According to MACE-MPA-0 (machine-learned potential), Mn2SbCl (space group #187) (remark: without LO-TO splitting) has a top zone-centre optical mode of 143 cm^-1.
According to SevenNet-0 (machine-learned potential), CdSnW2O8 (space group #3) (remark: without LO-TO splitting) has a top zone-centre optical mode of 807 cm^-1.
According to EAM (force field), PtPdAu6 (space group P4/mmm) (remark: without LO-TO splitting) has a top zone-centre optical mode of 141 cm^-1.
Experiment gives unstrained HfO2 (P21/c) a highest zone-centre phonon of 773 cm⁻¹ (Raman scattering). At the PBE level, HfO2 (space group #137) (+0.75% biaxial strain in the (001) plane) (remark: without LO-TO splitting) shows a top zone-centre optical mode of 642 cm^-1.
At the SevenNet-0 (machine-learned potential) level, Pb6SnTe7 (space group #148) (remark: without LO-TO splitting) shows a top zone-centre optical mode of 98 cm^-1.
At the PBEsol level, NaBiTi2O6 (space group #123) (remark: without LO-TO splitting) shows a top zone-centre optical mode of 768 cm^-1.
According to MACE-MPA-0+D3(BJ) (machine-learned potential), Na3InF6 (space group #225) (at 5 GPa) (remark: without LO-TO splitting) has a top zone-centre optical mode of 595 cm^-1.
At the PBEsol level, Ti2SiGe (space group #187) (remark: without LO-TO splitting) shows a top zone-centre optical mode of 409 cm^-1.
According to MACE-MPA-0 (machine-learned potential), AgAlTi2O6 (space group #123) (remark: without LO-TO splitting) has a top zone-centre optical mode of 847 cm^-1.
At the SevenNet-0 (machine-learned potential) level, GaInAsSb (space group #160) (+1.5% uniaxial strain along [0001]) (remark: without LO-TO splitting) shows a top zone-centre optical mode of 190 cm^-1.
As measured, SnO2 (P42/mnm) has a highest zone-centre phonon of 773 cm⁻¹ (rutile (cassiterite), Raman). At the PET-OMAD-S+D3(BJ) (machine-learned potential) level, rutile SnO2 (space group #136) (remark: without LO-TO splitting) shows a top zone-centre optical mode of 740 cm^-1.
According to PBE, GeSi2 (space group #119) (+1% uniaxial strain along [001]) (remark: without LO-TO splitting) has a top zone-centre optical mode of 466 cm^-1.
At the PET-MAD-S 1.6 (machine-learned potential) level, HgPtAs2 (space group R3m) (remark: without LO-TO splitting) shows a top zone-centre optical mode of 217 cm^-1.
Measurements on unstrained TiO2 (rutile, P42/mnm) find a highest zone-centre phonon of 826 cm⁻¹ (single crystal, B2g mode). At the PBE level, TiO2-II (space group #60) (-1.5% biaxial strain in the (010) plane) (remark: without LO-TO splitting) shows a top zone-centre optical mode of 801 cm^-1.
According to MACE-MPA-0 (machine-learned potential), HgSnCO (space group #160) (+1.8% shear strain between [1-100] and [0001]) (remark: without LO-TO splitting) has a top zone-centre optical mode of 559 cm^-1.
At the SevenNet-0 (machine-learned potential) level, WMoO6 (space group #25) (remark: without LO-TO splitting) shows a top zone-centre optical mode of 845 cm^-1.